{"formula": "Na3AuO", "sg": "Pm-3m", "case": "+1% biaxial strain in the (001) plane", "xc": "LDA", "theoretical Eg^dir [eV]": 0.985}
{"formula": "TlInSeI6", "sg": "I-4, tetragonal", "xc": "evGW0@PBEsol", "theoretical Eg^dir [eV]": 2.226}
{"formula": "SrLa2ZrO6", "sg": "R-3, rhombohedral", "xc": "PBEsol", "theoretical Eg^dir [eV]": 4.143}
{"formula": "MgZnSe2", "sg": "P-4m2, tetragonal", "case": "under an applied pressure of 2 GPa", "xc": "HSE06", "theoretical Eg^dir [eV]": 3.028}
{"formula": "rutile-type ZrO2", "xc": "MS-PBEl", "theoretical Eg^dir [eV]": 3.953, "experimental value": "ZrO2 (monoclinic, P21/c): smallest direct gap 5.3 eV (electron energy loss spectroscopy)"}
{"formula": "PbGaAlO4", "sg": "P4/nbm, tetragonal", "xc": "PBEsol", "theoretical Eg^dir [eV]": 2.425}
{"formula": "Ga3AlP2Sb2", "sg": "Cmm2, orthorhombic", "case": "uniaxial [001] strain of +3%", "xc": "GW (G0W0 from HSE06)", "theoretical Eg^dir [eV]": 1.037}
{"formula": "Pb2SSe", "sg": "I41/amd", "xc": "DSH", "theoretical Eg^dir [eV]": 0.571, "experimental value": "PbS0.5Se0.5 (alloy, Fm-3m): band gap 0.33 eV (300 K)"}
{"formula": "Rb2LiRhF6", "sg": "Fm-3m, cubic", "xc": "WC", "theoretical Eg^dir [eV]": 1.901}
{"formula": "MgBeGe2P4", "sg": "I-4, tetragonal", "case": "using the MgBeSn2P4 cell parameters", "xc": "r2SCAN", "theoretical Eg^dir [eV]": 1.357}
{"formula": "CaMgGe", "sg": "P4/nmm", "xc": "HSEsol", "theoretical Eg^dir [eV]": 0.520, "mh* (harmonic average over directions) [mₑ]": 0.254}
{"formula": "Mg2GeSiAs4", "sg": "I-4, tetragonal", "xc": "HSE06", "theoretical Eg^dir [eV]": 1.913, "mh* (harmonic average over directions) [mₑ]": 0.244, "GH [GPa]": 30.81, "modulus of elasticity (Hill average) [GPa]": 79.43, "second-order elastic constant C11 [GPa]": 99.21, "second-order elastic constant C12 [GPa]": 44.86}
{"formula": "SnPb5S2Te4", "sg": "Cm, monoclinic", "xc": "TASK", "theoretical Eg^dir [eV]": 1.488}
{"formula": "anatase TiO2", "case": "uniaxial [100] strain of +1.5%", "xc": "r2SCAN+D3(BJ)", "theoretical Eg^dir [eV]": 2.837, "experimental value": "unstrained TiO2 (anatase, I41/amd): smallest direct gap 3.5 eV"}
{"formula": "Sc2GaN3", "sg": "C2/m", "xc": "evGW@r2SCAN", "theoretical Eg^dir [eV]": 2.427}
{"formula": "CsRbLi2S2", "sg": "P4mm, tetragonal", "xc": "SG4", "theoretical Eg^dir [eV]": 2.881}